Computed values

[DFT (r2SCAN)] Li2InBS4 (I-4): average volume per atom = 18.8 Å³ per atom
[DFT (r2SCAN)] ZnO (F-43m), +0.8% biaxial strain in the (110) plane: average volume per atom = 12.0 Å³ per atom [experimental value: unstrained ZnO (P63mc): volume = 11.80 Å³/atom (diffraction)]
[SevenNet-0 (machine-learned potential)] K2O2Zn (Ibam): average volume per atom = 17.5 Å³ per atom
[DFT-LDA] scandium monotelluride (ScTe) (P6_3/mmc), at 4.5 gigapascals: average volume per atom = 22.3 Å³ per atom [experimental value: ScTe (P63/mmc) at ambient pressure: volume = 24.71 Å³/atom (293 K, diffraction)]